Computed values

formula & space group & system & theory & result & lab value \\
\hline
NaFeO2 & No. 12 & - & PBE & volume 10.9 Å³ per atom & NaFeO2 (Pna21): volume = 13.60 Å³/atom (diffraction) \\
NbMoS3Se & No. 156 & external pressure of 6 GPa & PBE+D3(BJ) & density of states within about 0.2 eV of the Fermi level 0.422 states/eV per atom & - \\
Ba2LaTaO6 & No. 148 & - & PBE & calculated band gap 3.67 eV & - \\
MgO & No. 223 & - & MACE-MPA-0 (machine-learned potential) & energy relative to the wurtzite structure 59.50 meV/atom & - \\